Formula & Symmetry & experimental value & Method & Volume [Å³/atom] \\
\hline
tetragonal La$_{2}$CoO$_{4}$ & I4/mmm & La2CoO4 (Cmce): volume = 13.50 Å³/atom (diffraction) & r²SCAN+U & 13.7 \\
Al1 Cr4 Cu1 Se8 & F$\bar{4}$3m & - & r²SCAN & 20.6 \\
As2 Ca2 O1 Sr2 & I4/mmm & - & r²SCAN+rVV10 & 24.3 \\
hcp cobalt & P6$_{3}$/mmc & volume = 11.08 Å³/atom (diffraction) & r²SCAN & 10.6 \\
CsZn4As3 & P4/mmm & volume = 23.08 Å³/atom (200 K, diffraction) & r²SCAN & 23.3 \\
Ca1 Zn1 & Cmcm & - & r²SCAN & 26.1 \\
Sn(BF4)2 & C2/m & - & r²SCAN+rVV10 & 11.6 \\
Bi3 O5 & C2/m & - & r²SCAN & 16.2 \\
Li2Co(SO4)2 & P21/c & Li2Co(SO4)2 (Pbca): volume = 11.05 Å³/atom (298 K, diffraction) & r²SCAN+U & 11.5 \\
Ca1 Na2 O12 P4 & P4/nbm & volume = 11.83 Å³/atom (diffraction) & r²SCAN & 12.1 \\
ScTi2N2 & Immm & - & r²SCAN & 12.3 \\
MnSO$_{4}$·5H$_{2}$O & P$\bar{1}$ & volume = 9.04 Å³/atom (diffraction) & r²SCAN+U+rVV10 & 8.7 \\
Ag1 Mg1 O8 S2 & P2$_{1}$/c & - & r²SCAN & 12.5 \\
Cs2 Mn1 S2 & Ibam & volume = 33.54 Å³/atom (diffraction) & r²SCAN+rVV10 & 31.9 \\
NaBr·2H$_{2}$O & P2$_{1}$/c & - & r²SCAN+rVV10 & 12.6 \\
As2 Ba2 Cu1 O8 & C2/m & - & r²SCAN & 17.2 \\